Simulation summary

| crystal | space group | system | functional | calculated smallest valence-to-conduction band gap at the same k-point [eV] | measured |
|---|---|---|---|---|---|
| BaCaF<sub>2</sub>Cl<sub>2</sub> | P4mm | -0.8% strain applied along the [001] axis | HSE06@PBE | 6.534 | - |
| ordered Mg<sub>0.25</sub>Zn<sub>0.75</sub>O | I-42m | biaxial ε<sub>∥</sub> = -0.75%, (001) plane | HSE06@PBE | 2.992 | Mg0.25Zn0.75O (alloy, P63mc): band gap 3.83 eV (film, optical absorption) |
| Sb<sub>2</sub>SSeI<sub>2</sub> | - | free-standing 2D crystal, +3% in-plane biaxial strain | HSE06@PBE | 2.271 | - |
| In<sub>3</sub>AlP<sub>2</sub>As<sub>2</sub> | Cm | biaxial ε<sub>∥</sub> = +2%, (001) plane | r²SCAN | 0.885 | - |
| BiCl3 | - | sheet | r²SCAN | 3.760 | - |
| Ga<sub>2</sub>In<sub>2</sub>SeTe<sub>5</sub> | - | free-standing 2D crystal | HSE06 | 0.968 | - |
| baddeleyite (zirconia) | - | biaxial ε<sub>∥</sub> = -3%, (001) plane | HSE06@PBE | 5.965 | unstrained ZrO2 (monoclinic, P21/c): smallest direct gap 5.3 eV (electron energy loss spectroscopy) |
| ordered SnS<sub>0.5</sub>Se<sub>1.5</sub> | P3m1 | - | HSE06@PBE | 1.538 | - |
| α-LiAlO2 | R-3m | -2.4% biaxial strain in the (0001) plane | GW (G0W0 from PBEsol) | 9.892 | - |
| hexagonal boron nitride | - | -1% strain applied along the [11-20] axis | rev-vdW-DF2 | 3.545 | BN (hexagonal (h-BN), P63/mmc): smallest direct gap 6.4 eV (film, 300 K, photocurrent spectroscopy) |
| NaLiTaNbO<sub>6</sub> | R3 | - | HSE06@PBE | 5.225 | - |
| AlF3 | Pm-3m | - | HSE06@PBE | 10.92 | AlF3 (R-3c): band gap 11.0 eV (approximate value) |
| ordered Ge<sub>0.5</sub>Si<sub>0.5</sub>O<sub>2</sub> | C222<sub>1</sub> | +2% strain applied along the [001] axis | PBE | 4.419 | - |
| BST50 (BaSrTi<sub>2</sub>O<sub>6</sub>) | Amm2 | +3% strain applied along the [010] axis | HSE06 | 3.483 | BaSrTi2O6 (alloy, Pm-3m): smallest direct gap 3.96 eV (film, optical transmittance) |
| trigonal Se | P3121 | +2% uniaxial strain along [11-20], other dimensions held | HSE06@PBE | 1.736 | unstrained Se (P3221): smallest direct gap 1.95 eV (at an unstated temperature) |
| orthorhombic tridymite (silica) | C222<sub>1</sub> | biaxial ε<sub>∥</sub> = -1%, (001) plane | HSE06@PBE | 7.471 | unstrained SiO2 (P42/mnm): optical gap 8.75 eV (single crystal, 290 K, optical absorption threshold) |
| LaYGa<sub>2</sub>O<sub>6</sub> | I-42m | - | PBE | 3.369 | - |
| SnTeO<sub>4</sub> | Cmmm | pressure: 15 GPa | PBE0@PBE | 3.644 | - |
| ordered GaP<sub>0.5</sub>As<sub>0.5</sub> | P3m1 | - | GW (G0W0 from LDA) | 1.066 | GaP0.5As0.5 (alloy, F-43m): smallest direct gap 2.04 eV (polycrystal, 1e+17 carriers per cm³, 300 K, electroreflectance) |
| Pb2ZrSnO6 | Pmm2 | - | r²SCAN | 3.019 | - |
| SrC<sub>2</sub>N<sub>2</sub>S<sub>2</sub> | C2/c | - | LAK | 4.332 | - |
| PbFCl-type lanthanum oxyiodide | P4/nmm | - | PBE0@PBE | 6.157 | optical gap 4.82 eV (powder, diffuse reflectance edge) |
| ScSbSe<sub>3</sub> | Cm | pressure: 1 GPa | PBE+D3(BJ) | 0.575 | - |
| Ga<sub>2</sub>InP<sub>2</sub>As | Imm2 | - | HSE03 | 1.435 | - |
| SiGe | P-6m2 | - | LDA | 0.660 | - |
| Sc<sub>5</sub>Ga<sub>2</sub>N<sub>7</sub> | C2/m | - | PBEsol | 0.890 | - |
| GeSnO3 | Pm-3m | on the lattice of GeTiO3 | HSE06 | 3.497 | - |
| orthorhombic barium titanate | - | - | HSEsol | 3.939 | BaTiO3 (tetragonal, P4mm): smallest direct gap 3.13 eV (single crystal, 298 K, from k^2 extrapolation, optical absorption edge) |
| SnSSe | P-3m1 | - | r²SCAN+rVV10 | 1.304 | - |
| ordered GeS<sub>0.25</sub>Te<sub>0.75</sub> | Pm | biaxial ε<sub>∥</sub> = +2.25%, (001) plane | LDA | 0.450 | - |
| W3MoSe6Te2 | Pmm2 | - | PBE0 | 2.118 | - |
| ideal β-cristobalite GeO2 | Fd-3m | - | B3LYP | 4.575 | GeO2 (rutile, P42/mnm): band gap 4.6 eV (single crystal, spectroscopic ellipsometry) |